DFT results

formula	symmetry	case	theory	result	experimental value
rhombohedral CdCl$_{2}$ (cadmium chloride)	#166	+1.5% equibiaxial strain in (0001)	rev-vdW-DF2	volume 25.3 Å^3/atom	unstrained CdCl2 (R-3m): volume = 24.94 Å³/atom (diffraction)
orthorhombic Fe$_{4}$CoPt$_{2}$Ni	#38	+1.8% [001]/[010] shear strain	PET-OMat-S (machine-learned potential)	ΔE vs. the undeformed cell 1.553 meV/atom; stress in shear 2.314 GPa	-
tetragonal RuNiAl$_{2}$	#123	-	DFT-LDA	E$_{f}$ -0.72 eV/atom	-
monoclinic In$_{2}$ScBN$_{4}$	#8	-	DFT-LDA	effective mass of electrons 0.19 mₑ	-
monoclinic ordered Mg$_{0.5}$Zn$_{0.5}$Se	#8	-1.6% equibiaxial strain in (100)	LAK	reciprocal of the direction-averaged inverse hole effective mass 0.508 mₑ	-
monoclinic GeSi$_{2}$N$_{4}$	#11	-3% biaxial strain in (001), no Poisson relaxation	PBE0@PBE	calculated E$_{gap}$ 6.28 eV	-
monoclinic ordered PdGe$_{0.25}$Si$_{0.75}$	#6	-	WC	density of electronic states g(E) within roughly 0.2 eV on either side of the Fermi level 0.237 states/eV per atom	-
trigonal InAl$_{2}$BSb$_{4}$	#156	-	DFT (PBEsol)	density of electronic states g(E) within roughly 0.2 eV on either side of the Fermi level 0.098 states/eV per atom	-
monoclinic PtRu$_{2}$CoSi$_{4}$	#6	-	DFT-LDA	E$_{f}$ -0.65 eV/atom	-
HfSnSe$_{4}$	-	free-standing 2D crystal, +1% in-plane biaxial strain	DFT (PBEsol)	ΔE vs. the undeformed cell 1.819 meV/atom; mean in-plane stress (σ$_{xx}$ + σ$_{yy}$)/2 (negative in compression) 0.757 N/m	-
cubic Si$_{4}$Ge$_{3}$C	#215	-1.5% equibiaxial strain in (001)	r²SCAN+rVV10	D(E$_{F}$) 0.028 states/eV per atom; ΔE vs. the undeformed cell 5.240 meV/atom; mean biaxial stress (tension positive) -3.183 GPa	-
tetragonal In$_{6}$AlP$_{7}$	#119	-	PET-OMAD-S (machine-learned potential)	E$_{f}$ -0.25 eV/atom	-